Computed values

1. Heusler Co2MnGa (Fm-3m), +1.5% uniaxial strain along [111]: DFT (PBEsol) calculated band gap 0.00 eV; vs experiment: unstrained Co2MnGa (Fm-3m): band gap = 0 eV (a metal, no gap)
2. KLaF4 (P4/mmm): AM05 volume 17.2 Å³ per atom
3. SnGeSi4 (P3m1): DFT-LDA formation energy 0.10 eV per atom
4. Sn3Ge4C3 (Cm, monoclinic): SG4 formation energy 0.50 eV per atom
5. AlCd2NO2 (Cmc21, orthorhombic): DFT (PBEsol) calculated smallest direct gap 0.908 eV
6. stannic sulfide (I4/mcm, tetragonal), on the lattice of PbS2: HSE06 hybrid DFT calculated band gap 0.00 eV; vs experiment: unstrained SnS2 (P-3m1): band gap = 2.28 eV (single crystal, XPS and inverse photoemission)
7. Ga2TiMg5 (C222, orthorhombic): HSE06 hybrid DFT formation energy -0.05 eV per atom
8. K2ScSbTe3S (Pm): r2SCAN meta-GGA formation energy -1.12 eV per atom
9. Pt4Ge4TeS3 (R3, rhombohedral): r2SCAN meta-GGA (remark: doubtful) electron effective mass 0.46 electron masses
10. ordered Mg0.75Hg0.25Te (R3m, rhombohedral): DFT-LDA (remark: doubtful: it includes the strain energy of another functional's geometry) formation energy -0.64 eV per atom
11. Ni2TiP2 (I4/mmm, tetragonal): PET-OMat-S (machine-learned potential) shear modulus (Hill average) 48.17 GPa, Young's modulus (Hill average) 132.8 GPa, elastic constant C11 284.4 GPa, elastic constant C12 115.5 GPa, elastic constant C13 139.1 GPa, elastic constant C33 286.3 GPa
12. ScAcTeO6 (P312, trigonal): revTPSS electron effective mass 0.51 electron masses
13. MgSe (Cmc21): r2SCAN meta-GGA volume 26.3 Å³ per atom
14. Cu3Nb2 (Immm, orthorhombic): DFT (PBEsol) bulk modulus 180 GPa
15. WCo2Si2 (Fmmm, orthorhombic): AM05 volume 12.1 Å³ per atom
16. YSH (P63/mmc, hexagonal): PET-OMat-S (machine-learned potential) (remark: without LO-TO splitting) highest zone-center phonon 1166 cm⁻¹
17. TiS (P63/mmc): DFT-LDA lowest optical phonon at the zone centre (negative if imaginary) 262.3 cm⁻¹
18. Ti4GaPb (P-6m2): HSE03 elastic constant C44 61.67 GPa, Poisson's ratio (Hill average) 0.285, longitudinal speed of sound in a polycrystal 5.285 km/s, transverse speed of sound in a polycrystal 2.898 km/s, elastic Debye temperature 370.9 K
19. Zn3FeTe4 (P-42m, tetragonal): HSE06 hybrid DFT largest spin moment on one atom 3.631 μB
20. ordered WSe1.5Te0.5 (Imm2, orthorhombic): rVV10 volume 22.8 Å³ per atom
21. Zn4MgSe3Te2 (Cm, monoclinic), -1% biaxial strain in the (001) plane: HSE06 hybrid DFT calculated band gap 2.21 eV
22. Ca2PF (Pmmn, orthorhombic): r2SCAN meta-GGA volume 21.2 Å³ per atom
23. BeK2GeTe4 (I-4, tetragonal), +2% biaxial strain in the (001) plane: DFT (PBEsol) volume 33.1 Å³ per atom
24. chalcopyrite CuBS2, +1% uniaxial strain along [110], other dimensions held: EV93 calculated smallest direct gap 1.949 eV; vs experiment: CuBS2 (I-42d): optical gap = 3.61 eV (at an unstated temperature, by diffuse reflectance, on a powder)